Q: What does r²SCAN give for TiPt6Pd (P4/mmm) (+1% biaxial strain in the (001) plane)?
A: The computed energy gap is 0.00 eV.

Q: What does HSE give for Ga2Al3P2N3 (R3m)?
A: The computed energy gap is 0.00 eV.

Experimentally, PtAl (cubic chiral B20 (FeSi type), P213) has a band gap of 0 eV (metallic, no gap).
Task: estimate the vdW-DF3-opt2 result for CsCl-type PtAl.
Answer: computed energy gap 0.00 eV

Task: estimate the HSE result for orthorhombic ScY₂N₃ (Immm, orthorhombic).
Answer: computed energy gap 0.99 eV

Task: estimate the WC result for rhombohedral Ti₃Al₂ (R3̄m, rhombohedral).
Answer: computed energy gap 0.00 eV

Q: What does r²SCAN give for monoclinic Ir₂PtCuAl₂ (C2, monoclinic)?
A: The computed energy gap is 0.00 eV.

Q: What does HSE give for monoclinic Ag₂In₂SSe₃ (C2, monoclinic)?
A: The computed energy gap is 1.09 eV.

Q: What does HSE give for Rb4LiH5 (R-3m)?
A: The computed energy gap is 3.82 eV.

When unstrained YNbO4 (C2/c) is measured, the optical gap is 4.3 eV (luminescence excitation spectrum).
Q: What does r²SCAN give for tetragonal YNbO₄ (I4₁/amd, tetragonal) (+3% shear, axes [100] and [001])?
A: The computed energy gap is 4.60 eV.

Q: What does DD-r2SCANH give for orthorhombic Cs₂AuCl (Cmcm, orthorhombic) (biaxial ε_∥ = +2.4%, (001) plane)?
A: The computed energy gap is 1.71 eV.

Task: estimate the GGA-PBEsol result for tetragonal LaHg₃Al (I4mm, tetragonal) (using the LaZn₃Al cell parameters).
Answer: computed energy gap 0.00 eV

Q: What does r2SCAN0 give for orthorhombic Sr₂ZnO₃ (Immm, orthorhombic)?
A: The computed energy gap is 3.43 eV.

Task: estimate the TASK result for Sc3In2N5 (Immm).
Answer: computed energy gap 2.03 eV

When WO3 (monoclinic, P21/c) is measured, the band gap is 2.8 eV.
Task: estimate the GGA-PBEsol result for tetragonal WO₃ (P4/nmm, tetragonal).
Answer: computed energy gap 0.56 eV

Measurements on unstrained BP (zinc blende, F-43m) find a band gap of 2.0 eV.
Q: What does WC give for zinc-blende BP (F-43m) (-1.2% uniaxial strain along [001])?
A: The computed energy gap is 1.03 eV.

Task: estimate the vdW-DF-cx result for tetragonal Pd₂Cu₂Sn (I4mm, tetragonal).
Answer: computed energy gap 0.00 eV

Q: What does PBEsol+DMFT give for Ni2Ge (P63/mmc) (-1% biaxial strain in the (11-20) plane)?
A: The computed energy gap is 0.00 eV.

Task: estimate the HSE03 result for hexagonal MgTi₅ (P6̄m2, hexagonal) (P = 15 GPa).
Answer: computed energy gap 0.00 eV

When HfSe2 (P-3m1) is measured, the band gap is 1.31 eV (20 K, transmittance and thermoreflectance).
Q: What does HISS give for orthorhombic HfSe₂ (Pnma, orthorhombic)?
A: The computed energy gap is 1.24 eV.

Task: estimate the HSE result for cubic MnRuPdAl (F4̄3m, cubic) (remark: not the ground state).
Answer: computed energy gap 0.00 eV

In experiments on Zn0.75Mg0.25S (alloy, P63mc), the band gap is 3.95 eV (film, 300 K, optical transmission).
Task: estimate the HSE result for trigonal MgZn₃S₄ (P3m1, trigonal) (using the MgCd₃S₄ cell parameters).
Answer: computed energy gap 2.64 eV

Task: estimate the HSE result for Pb6S2TeSe3 (Cm).
Answer: computed energy gap 0.86 eV

Q: What does GW (G0W0 from r2SCAN) give for orthorhombic TiGeO₄ (Cmmm, orthorhombic)?
A: The computed energy gap is 3.02 eV.

Q: What does GGA-PBEsol give for Ca2VO4 (I4/mmm) (on the lattice of Sr2VO4)?
A: The computed energy gap is 0.00 eV.